First-principles data

## ordered Si<sub>0.5</sub>Ge<sub>0.5</sub> [#186]
GFN1-xTB (tight binding) results
volume per atom: 23 Å^3/atom

## PdCoMn<sub>4</sub>V<sub>6</sub> [#139]
DFT (r2SCAN) results
remark: doubtful
magnetic moment: 0.1 μB per atom

## PbRhTiLi [#216], with the lattice vectors of LiZrRhPb
DFT (r2SCAN) results
softest optical mode frequency at q = 0 (negative if unstable): 135.4 cm^-1
relative permittivity ε<sub>r</sub> (electronic contribution, averaged over directions): 22.95
n<sub>∞</sub> (orientational average): 4.790
Δn (n<sub>e</sub> − n<sub>o</sub>): 0.000

## AgSr<sub>2</sub>Ba<sub>2</sub> [#123]
DFT-PBEsol results
electronic DOS in a window of about ±0.2 eV centered on the Fermi energy: 1.004 states/eV per atom
shear modulus (VRH average): 8.09 GPa
Young's modulus E in the Hill approximation: 20.73 GPa
stiffness matrix element C11: 28.53 GPa
stiffness matrix element C12: 10.80 GPa
stiffness matrix element C13: 8.18 GPa

## Al<sub>5</sub>Nb [#8]
SevenNet-l3i5 (machine-learned potential) results
remark: without LO-TO splitting
maximum zone-center phonon frequency (no LO-TO splitting): 337 cm^-1

## GdSeF [P4/nmm], on the lattice of GdSF
SevenNet-l3i5+D3(BJ) (machine-learned potential) results
remark: without LO-TO splitting
maximum zone-center phonon frequency (no LO-TO splitting): 335 cm^-1

## BaZrSi2O7 [C2]
MACE-MPA-0 (machine-learned potential) results
remark: without LO-TO splitting
maximum zone-center phonon frequency (no LO-TO splitting): 929 cm^-1

## Ni<sub>3</sub>La<sub>2</sub>Ge [#166]
hybrid DFT (HSE06) results
remark: doubtful: it relaxed to a cell whose proportions differ from the given one's by over 8%
electronic DOS in a window of about ±0.2 eV centered on the Fermi energy: 0.527 states/eV per atom

## Al<sub>3</sub>CoMn<sub>2</sub> [#123]
DFT (r2SCAN) results
remark: without LO-TO splitting
maximum zone-center phonon frequency (no LO-TO splitting): 375 cm^-1

## Cu<sub>2</sub>TiSb [#123]
DFT-PBEsol results
remark: without LO-TO splitting
maximum zone-center phonon frequency (no LO-TO splitting): 293 cm^-1

## In<sub>5</sub>PAs<sub>2</sub>Sb<sub>2</sub> [#44]
M06 results
computed E<sub>g</sub>: 0.4 eV

## CuAl2-type Ta2Ni [I4/mcm], -1.5% biaxial strain in the (001) plane
PET-MAD-S 1.6 (machine-learned potential) results
remark: without LO-TO splitting
maximum zone-center phonon frequency (no LO-TO splitting): 314 cm^-1

## ordered Mg<sub>0.5</sub>Hg<sub>0.5</sub>Te [#122], at 3 GPa
DFT-PBEsol results
softest optical mode frequency at q = 0 (negative if unstable): 13.17 cm^-1

## Cu2InAlSeS3 [P1]
r²SCAN+D3(BJ)-ATM results
conduction-band effective mass: 0.18 m_e

## AuY<sub>4</sub>La [#123]
DFT (r2SCAN) results
formation energy per atom: -0.3 eV atom⁻¹

## ordered Sr<sub>0.5</sub>Ca<sub>0.5</sub>F<sub>2</sub> [#141]
PET-MAD-S 1.6+D3(BJ) (machine-learned potential) results
volume per atom: 15 Å^3/atom

## RhTiAs [#216]
DFT (r2SCAN) results
conduction-band effective mass: 0.62 m_e

## W<sub>4</sub>Zn<sub>3</sub>CdO<sub>16</sub> [#3]
mBEEF results
remark: doubtful: it includes the strain energy of another functional's geometry
formation energy per atom: -2.1 eV atom⁻¹

## BeLi2SnS4 [I-4]
DFT-PBEsol results
remark: without LO-TO splitting
maximum zone-center phonon frequency (no LO-TO splitting): 530 cm^-1

## NbTa<sub>2</sub>Si [#40]
DFT-PBEsol results
volume per atom: 16 Å^3/atom

## MgCdSnS3 [P3m1], -0.5% biaxial strain in the (11-20) plane
DFT-PBEsol results
ΔE vs. the undeformed cell: 0.396 meV per atom
avg. in-plane stress (+ = tension): -0.625 GPa

## B3 magnesium telluride
DFT (r2SCAN) results
volume per atom: 34 Å^3/atom
experimental value: MgTe (P63mc): volume = 33.00 Å³/atom (diffraction)

## In<sub>2</sub>ScN<sub>3</sub> [#71]
PET-OMat-S (machine-learned potential) results
K<sub>0</sub>: 168 GPa

## HfAgCsF<sub>6</sub> [#149]
DFT (r2SCAN) results
formation energy per atom: -3.2 eV atom⁻¹